Calculated properties

PET-MAD-S 1.6 (machine-learned potential) predicts that Li2TaNbO6 (R-3) has a volume of 10.6 Å³ per atom. SevenNet-l3i5 (machine-learned potential) gives PtMn₃ (P4̄m2) (remark: doubtful) a volume of 12.4 Å³ per atom. Experimentally, PtMn3 (Pm-3m) has a volume of 14.08 Å³/atom (diffraction). DFT (PBE) gives lead scandium tantalate (P4/mmm) a computed band gap of 2.10 eV. CHGNet 0.3.0 (machine-learned potential) predicts that Rh₃Mo₂ (P3̄m1) (at 5 GPa) has a volume of 14.7 Å³ per atom.